Simulation summary

Within PBE+D3(BJ), neutral antisite Zn on the In sublattice in ZnIn2S4 in No. 141 (28-atom simulation cell, with respect to the elemental phases) (remark: doubtful: it includes the strain energy of another functional's geometry) is found to have a formation energy of 1.20 eV.
Sc2In4O9 in Cm was studied in r²SCAN, where its mean electron effective mass equals 0.29 electron masses.
A two-dimensional crystal of WS2 in No. 194 (3 ML) was studied in rev-vdW-DF2, where its electron affinity equals 4.25 eV. Measurements on WS2 (R3m) find an electron affinity of 3.62 eV (film, 1 layer, inverse photoemission with UPS).
Within r²SCAN, the (10-10) surface of TaN in No. 189 (thickness t = 10.6 Å) is found to have a work function of 3.66 eV. Experiment gives TaN (phase not stated) a work function of 4.3 eV (film, approximate, gate metal).
Within r²SCAN, the (111) surface of Ca2OsH6 in No. 225 (thickness t = 12.4 Å) is found to have an electron affinity of 0.79 eV.
A C substitutional on N in Hf2N2S in No. 164 (25% C doping) was studied in vdW-DF-cx (remark: doubtful: the moment doesn't fit the electron count, so bands are partly filled on this k-mesh), where its net spin moment of the cell equals 0.581 μB and its largest spin moment on one atom equals 0.330 μB.
Within r²SCAN, a sheet of InAlSeTe in P3m1 (1 layer) (remark: doubtful) is found to have an electron affinity of 4.11 eV.
The (010) surface of TiSi2 in No. 71 (thickness t = 8.5 Å) was studied in PBEsol (remark: doubtful: it includes the strain energy of another functional's geometry), where its surface energy equals 2.03 J/m².
Within vdW-DF-cx, ordered HfSn0.5Si0.5O4 in No. 25 is found to have a volume of 26.4 Å³ per atom.
Within LDA, MgPb7S8 in No. 10 (remark: doubtful: it includes the strain energy of another functional's geometry) is found to have a formation energy of -0.71 eV per atom.
Within optB86b-vdW, a (100)-oriented film of ordered Ta0.8Nb0.2C (approximately 9 Å thick, {211} in cubic notation) is found to have a work function of 4.42 eV.
Within rev-vdW-DF2, a neutral W vacancy in TaWS3Te in P3m1 (24-atom cell) is found to have a mean outward shift of the defect site's first shell of neighbours of -0.101 Å and a largest shift of a host atom of 0.288 Å.